Computed values

Compound & Symmetry & Case & Functional & Remark & Result & lab value \\
\hline
stishovite (SiO2) & P42/mnm & - & SevenNet-0 (machine-learned potential) & - & V/N 8.0 Å³ per atom & volume = 7.75 Å³/atom (diffraction) \\
trigonal In2BiTe3 & P-3m1 & (10-10)-oriented surface, 11.5 Å thick film & GGA-PBEsol & doubtful & electronic density of states near the Fermi level (within about 0.2 eV) 0.243 states/eV per atom & - \\
trigonal InGaSb2 & P3m1 & (11-20)-oriented surface, 8.9 Å thick film & HSE06 hybrid DFT & - & electron affinity (EA) 3.63 eV & - \\
monoclinic TiPdSi2 & P21/m & - & DFT-LDA & - & electronic density of states near the Fermi level (within about 0.2 eV) 0.348 states/eV per atom & - \\